Calculated properties

Within HISS, Pb3SnZnTe5 in R3m (remark: doubtful: the gap is so narrow that the bands may be crossed or inverted) is found to have a calculated minimum direct band gap of 0.776 eV.
Within PBEsol, Cd4Zn4Se7Te in Pmm2 (+3% shear strain between [001] and [100]) is found to have a calculated minimum direct band gap of 0.552 eV.
K2PdHg2Cl8 in C2/m was studied in PBEsol, where its calculated minimum direct band gap equals 1.748 eV.
C8H10 in P21/c (at 2 GPa) was studied in DSH, where its calculated minimum direct band gap equals 6.625 eV.
Within HSE06@PBE, high quartz (silica) is found to have a calculated minimum direct band gap of 7.727 eV. As measured, SiO2 (P42/mnm) has an optical gap of 8.75 eV (single crystal, 290 K, optical absorption threshold).
Zn4AlGaO7 in P63/mmc was studied in MGGAC, where its calculated minimum direct band gap equals 1.902 eV.
Mg2PbSnSe4 in P2/m (at the lattice parameters of Mg2PbSnS4) was studied in M06-SX, where its calculated minimum direct band gap equals 0.806 eV.
Cd2Ge3O8 in C2/m was studied in OFR2, where its calculated minimum direct band gap equals 1.826 eV.
Within PBEsol, Sr2Ca2MgCdP4 in Cm (+2% [100] uniaxial strain) is found to have a calculated minimum direct band gap of 1.221 eV.
Within HSE06, Au3NbS3Se in R3m (at the lattice parameters of Ag3NbS3Se) is found to have a calculated minimum direct band gap of 2.200 eV and a hole eff. mass (directional harmonic avg.) of 0.526 m0.
Within TPSSh, Au2CdSiSeTe3 in P1 is found to have a calculated minimum direct band gap of 1.335 eV.
Al5PAs4 in Imm2 (at the lattice parameters of Ga5PAs4) was studied in r2SCAN, where its calculated minimum direct band gap equals 1.758 eV.
RbCuWO4 in I-4 (+3% biaxial strain in the (001) plane) was studied in DD-r2SCANH, where its calculated minimum direct band gap equals 4.691 eV.
Within DD-RSH-CAM, NaLiCrO4 in I-4 is found to have a calculated minimum direct band gap of 7.506 eV.
HfTiMo2O10 in P-1 (at the lattice parameters of HfZrMo2O10) was studied in BEEF-vdW, where its calculated minimum direct band gap equals 2.194 eV.
La2YBiO4Te2 in Amm2 (-2% uniaxial strain along [010]) was studied in OFR2, where its calculated minimum direct band gap equals 1.471 eV.
Within r2SCANh, MgHg2Zn2Te5 in Imm2 is found to have a calculated minimum direct band gap of 1.194 eV.
Within GW (G₀W₀@PBE), Mg2GeTe4 in I-42m is found to have a calculated minimum direct band gap of 2.462 eV.
Within r2SCAN, B5P2Bi2Sb in R3m is found to have a calculated minimum direct band gap of 0.535 eV.
Within HSE06, Ag2ZnGeS2Se2 in Fmm2 is found to have a calculated minimum direct band gap of 1.063 eV.
Within HSE06, MgCd3SeTe3 in P3m1 (-1.2% equibiaxial strain in (0001)) is found to have a calculated minimum direct band gap of 1.419 eV, a median optical transition energy of 5.599 eV, a strain energy Es of 2.459 meV atom⁻¹ and an average of the two in-plane principal stresses (tension taken as positive) of -0.896 GPa.
Within PBE0, CF4 in Fdd2 is found to have a calculated minimum direct band gap of 12.56 eV.
A two-dimensional structure of yttrium iodide was studied in HISS, where its calculated minimum direct band gap equals 3.268 eV.
TiSOCl6 in P-1 (-3% equibiaxial strain in (001)) was studied in HSEsol, where its calculated minimum direct band gap equals 3.598 eV.